DFT results

compound & space group & case & theory & remark & theoretical band gap [eV] & measured \\
\hline
Ta$_9$Cu & #65 & at a pressure of 4.5 GPa & BLYP & - & 0.00 & - \\
Sr$_2$Pd$_4$As$_3$ & #119 & at a pressure of 2 GPa & DFT-LDA & - & 0.00 & - \\
Mg3Ag4Al & I4/mmm & on the lattice of Mg3Pd4Al & hybrid DFT (HSE06) & - & 0.00 & - \\
Mn3Pt & Pm-3n & spins parallel & DFT-LDA & - & 0.00 & Mn3Pt (cubic L1_2, Pm-3m): band gap 0 eV (metallic, no gap) \\
ZrTi$_2$N$_3$ & #139 & under uniaxial strain of -1.5% in the [110] direction & hybrid DFT (HSE06) & - & 0.00 & - \\
Sr$_2$Zr$_3$O$_8$ & #12 & at a pressure of 12 GPa & MVS & - & 4.68 & - \\
V$_3$Cu & #65 & - & DFT (PBEsol) & - & 0.00 & - \\
BaPbAu2As2 & P-3m1 & -0.8% biaxial strain in the (11-20) plane & DFT-LDA & - & 0.00 & - \\
V$_4$AuAlSi$_2$ & #187 & - & hybrid DFT (HSE06) & - & 0.00 & - \\
K$_2$ZrF$_6$ (potassium hexafluorozirconate) & #189 & - & TPSSh & - & 8.05 & - \\
Mn2Fe5Pd & P4mm & - & hybrid DFT (HSE06) & - & 0.00 & - \\
stannite-type copper zinc germanium selenide & - & - & hybrid DFT (HSE06) & - & 0.88 & Cu2ZnGeSe4 (tetragonal): band gap 1.63 eV \\
ordered MoSe$_{0.25}$Te$_{1.75}$ & #156 & -3.6% biaxial (0001) strain at constant perpendicular cell length & r²SCAN+rVV10 & - & 0.60 & - \\
dehydroxylated pyrophyllite (Al2Si4O11) & P-1 & - & HSE06+D3 & - & 6.15 & - \\
ZnAlInS2Te2 & C2 & - & DFT-LDA & - & 0.83 & - \\
TaMn$_2$Ga & #123 & +3.6% isotropic strain within the (001) plane & vdW-DF-cx & - & 0.00 & - \\
MgHf$_2$B$_6$ & #191 & lattice fixed to that of MgNb$_2$B$_6$ & hybrid DFT (HSE06) & - & 0.00 & - \\
Rb$_2$MgCl$_2$Br$_2$ & #139 & - & hybrid DFT (HSE06) & - & 5.69 & - \\
Mg$_2$YbWO$_6$ & #146 & - & mBEEF & 4f levels left out & 3.79 & - \\
Fe$_3$CoNi$_4$ & #123 & - & PBEsol+DMFT & - & 0.00 & - \\
MgCdGe$_2$P$_3$As & #1 & - & hybrid DFT (HSE06) & - & 1.94 & - \\
In4BiSe3 & I4/mmm & on the lattice of In4BiTe3 & DFT (r2SCAN) & - & 0.00 & - \\
Sr$_3$AsClBr$_2$ & #123 & +0.5% isotropic strain within the (001) plane & LAK & - & 1.98 & - \\
LiNbIrAl & P42/mmc & - & hybrid DFT (HSE06) & - & 0.00 & - \\
Ag$_2$CaBr$_4$ & #12 & - & hybrid DFT (HSE06) & - & 3.32 & - \\
Cu$_7$Cd & #225 & at a pressure of 10 GPa & DFT (PBEsol) & - & 0.00 & - \\
C$_2$H$_8$CdI$_2$N$_4$S$_2$ & #14 & - & r²SCAN+rVV10 & - & 3.67 & optical gap 3.83 eV (ultraviolet cut-off of the transmission spectrum) \\
NaBaCdSb & #216 & - & r²SCAN+SOC & - & 0.64 & - \\
AlNi$_5$ & #65 & - & DFT (PBEsol) & - & 0.00 & - \\
Co$_3$Ga & #221 & +1% isotropic strain within the (001) plane & DFT (PBEsol) & - & 0.00 & - \\
Fe3SiTe2 & P63/mmc & - & HSE03 & - & 0.00 & - \\
Sn$_2$SiSe$_3$S & #8 & Cm-ordered, unlike-pair fraction 39% & hybrid DFT (HSE06) & doubtful: it relaxed to a cell whose proportions differ from the given one's by over 8% & 1.42 & - \\